Simulation summary

We ran GGA-PBEsol on cubic BH4Rb (F-43m) and found that its average volume per atom is 13 Å³/atom.
When zincblende TeZn is calculated with r2SCAN+rVV10, the average volume per atom is 28 Å³/atom. In experiments on it, the volume is 28.08 Å³/atom (diffraction).
When wurtzite OZn (P6_3mc) is calculated with RPBE, the average volume per atom is 13 Å³/atom. In experiments on it, the volume is 11.90 Å³/atom (293 K, diffraction).
We ran SCAN on MnP-type GePd and found that its average volume per atom is 16 Å³/atom. Measurements on it find a volume of 15.75 Å³/atom (diffraction).
When chalcopyrite AgGaTe2 is calculated with PBE0, the average volume per atom is 31 Å³/atom. Experiment gives it a volume of 29.51 Å³/atom (diffraction).
When NaGe3P3 (Pmc21) is calculated with rVV10, the average volume per atom is 23 Å³/atom. In the lab, it shows a volume of 22.51 Å³/atom (93 K, diffraction).
When ferruccite (BF4Na) (Cmcm) is calculated with PBE+D3, the average volume per atom is 12 Å³/atom. In the lab, it shows a volume of 12.11 Å³/atom (diffraction).
We ran rev-vdW-DF2 on alpha-IrNa2O3 and found that its average volume per atom is 11 Å³/atom.
When orthorhombic BaCoF4 (Cmc2_1) is calculated with HSE, the average volume per atom is 15 Å³/atom. When it is measured, the volume is 15.11 Å³/atom (296 K, diffraction).
We ran rev-vdW-DF2 on inverse spinel Fe2NiO4 (Imma) and found that its average volume per atom is 10 Å³/atom.
We ran AM05 on orthorhombic CsLu7S11 (Cmce) and found that its average volume per atom is 25 Å³/atom. In the lab, it shows a volume of 25.13 Å³/atom (293 K, diffraction).
We ran OFR2 on chalcopyrite CdP2Sn and found that its average volume per atom is 25 Å³/atom.